Within DFT-PBE, CuAlTe2 (copper aluminum ditelluride) (space group R-3m) is found to have a volume of 22.7 A^3/atom. AlSb (space group F-43m) was studied in DFT-PBEsol, where its volume equals 29.3 A^3/atom. When AlSb (F-43m) is measured, the volume is 28.86 Å³/atom (diffraction).